Calculated properties

Q: What does rMS-RPBEl give for trigonal NbSn₄S₆Se₄ (space group No. 156) (+2.4% shear strain between [11-20] and [1-100])?
A: The calculated Eg is 0.00 eV.

Task: estimate the DFT-PBEsol result for monoclinic Mg₂B₃ (space group No. 12).
Answer: calculated Eg 0.00 eV

Task: estimate the DFT-HSE06 result for Ag4Au5Pd (space group P2/m).
Answer: calculated Eg 0.00 eV

Experiment gives GeO2 (amorphous) an optical gap of 5.63 eV.
Task: estimate the GW (G0W0 from r2SCAN) result for alpha-cristobalite GeO₂ (space group No. 92).
Answer: calculated Eg 6.70 eV

Task: estimate the r2SCANh result for Cs4CdZnGe2 (space group C2/m).
Answer: calculated Eg 0.98 eV

Q: What does SCAN+rVV10 give for monoclinic C₂₀H₈S₂ (space group No. 14) (at 4.5 GPa)?
A: The calculated Eg is 2.00 eV.

Task: estimate the HSEsol result for monoclinic Sr₂MnO₃ (space group No. 15) (remark: not the ground state).
Answer: calculated Eg 2.27 eV

Q: What does HSE12 give for trigonal Fe₂Ni (space group No. 164)?
A: The calculated Eg is 0.00 eV.

Experiment gives unstrained AgF2 (alpha-AgF2, Pbca) a band gap of 2.2 eV (ceramic, spectroscopic ellipsometry).
Q: What does HSE06+D3(BJ) give for AgF2 (space group Immm) (+4.5% biaxial strain in the (010) plane)?
A: The calculated Eg is 0.00 eV.

Q: What does PBEsol+SOC give for tetragonal La₃V₂N₆ (space group No. 139)?
A: The calculated Eg is 0.00 eV.

Task: estimate the DFT-HSE06 result for trigonal CsPdO₆Br (space group No. 149).
Answer: calculated Eg 3.25 eV

Q: What does DFT-r2SCAN give for orthorhombic MgSiB₄ (space group No. 47)?
A: The calculated Eg is 0.00 eV.

Task: estimate the r2SCAN+D4 result for tetragonal Fr₂AsOF₅ (space group No. 107) (-1.6% uniaxial strain along [110]).
Answer: calculated Eg 4.00 eV

Q: What does DFT-HSE06 give for cubic LiNbPtZn (space group No. 216)?
A: The calculated Eg is 0.91 eV.

Q: What does LAK give for tetragonal CoPtPdSi₃ (space group No. 99)?
A: The calculated Eg is 0.00 eV.

Q: What does DFT-HSE06 give for Ti3Ru2In3 (space group P-62m)?
A: The calculated Eg is 0.00 eV.

Q: What does GW (G0W0 from PBE) give for LaScAl2O6 (space group P4/mmm) (+2.25% shear strain between [100] and [001])?
A: The calculated Eg is 3.57 eV.

Task: estimate the HSEsol result for monoclinic K₂CaTiSe₄ (space group No. 10).
Answer: calculated Eg 0.91 eV

Task: estimate the PBEsol+SOC result for cubic CrGa (space group No. 221).
Answer: calculated Eg 0.00 eV

Q: What does DFT-HSE06 give for monoclinic YbRu₂O₄ (space group No. 10) (remark: 4f levels left out)?
A: The calculated Eg is 0.00 eV.

When unstrained PtCoO2 (delafossite 3R, R-3m) is measured, the band gap is 0 eV (metallic, no gap).
Task: estimate the DFT-r2SCAN result for PtCoO2 (space group R-3m) (-3% uniaxial strain along [1-100]).
Answer: calculated Eg 0.00 eV

Q: What does DFT-HSE06 give for SrMoO3 (space group Imma)?
A: The calculated Eg is 0.00 eV.

Q: What does DD-PBE0 give for rhombohedral Rb₃NbSeTe₃ (space group No. 160)?
A: The calculated Eg is 2.34 eV.

Q: What does HISS+SOC give for tetragonal TaPt₂Ni (space group No. 119)?
A: The calculated Eg is 0.00 eV.

Task: estimate the DFT-HSE06 result for hexagonal MnCoSi (space group No. 189).
Answer: calculated Eg 0.00 eV

Q: What does DFT-r2SCAN give for rhombohedral AuBiS₂ (space group No. 166)?
A: The calculated Eg is 0.00 eV.

Task: estimate the rev-vdW-DF2 result for orthorhombic CO₂ (space group No. 62) (at 0.5 GPa).
Answer: calculated Eg 6.47 eV

Q: What does DFT-HSE06 give for rhombohedral Y₃Co₇Ni₂ (space group No. 166)?
A: The calculated Eg is 0.00 eV.

Q: What does WC give for Pb3Cd3S2Te4 (space group P4mm)?
A: The calculated Eg is 0.00 eV.

Q: What does SCAN+rVV10 give for triclinic C₁₃H₁₆Ru (space group No. 2) (at 2 GPa)?
A: The calculated Eg is 3.43 eV.

Q: What does DFT-PBEsol give for monoclinic HfSnPt₂S₈ (space group No. 12) (C2/m order with 67% unlike pairs)?
A: The calculated Eg is 0.53 eV.

Q: What does DFT-HSE06 give for Rh8Cu (space group I4/mmm)?
A: The calculated Eg is 0.00 eV.